PBE gives PbSi3C2Ge2 [Pm] (+2% uniaxial strain along [001]) an average volume per atom of 17.7 Å3/atom.

PBE predicts that Ni3Pd2PtSi3 [Pm] (+2% biaxial strain in the (001) plane) has an average volume per atom of 13.4 Å3/atom.

PBEsol gives orthorhombic calcium chloride [Pnnm] an average volume per atom of 27.2 Å3/atom. Measurements on it find a volume of 28.09 Å³/atom (diffraction).

PET-OMat-S (machine-learned potential) predicts that HfTiSe4 [P-4m2] has an average volume per atom of 23.0 Å3/atom.

optB88-vdW gives WC-type NbN [P-6m2] an average volume per atom of 11.0 Å3/atom. As measured, NbN (P-6m2) has a volume of 10.44 Å³/atom (diffraction).

PET-MAD-S 1.6 (machine-learned potential) gives Co4GeSi3 [R3] (-2% biaxial strain in the (10-10) plane) an average volume per atom of 10.6 Å3/atom.

CHGNet 0.3.0 (machine-learned potential) predicts that FeGe2 [Fmmm] (-1% biaxial strain in the (110) plane) has an average volume per atom of 14.3 Å3/atom.

PBEsol predicts that MoNb [Cmmm] has an average volume per atom of 16.4 Å3/atom.

Stillinger-Weber (force field) gives Zn2Cd2SeTe3 [R3m] (-2.4% biaxial strain in the (0001) plane) an average volume per atom of 28.7 Å3/atom.

GFN1-xTB (tight binding) gives Ge2SiC [R3m] (at 8 GPa) an average volume per atom of 15.8 Å3/atom.

r2SCAN gives Cd2SSe [P3m1] an average volume per atom of 27.0 Å3/atom.

PBE predicts that CuAuTe [Cmcm] has an average volume per atom of 23.9 Å3/atom.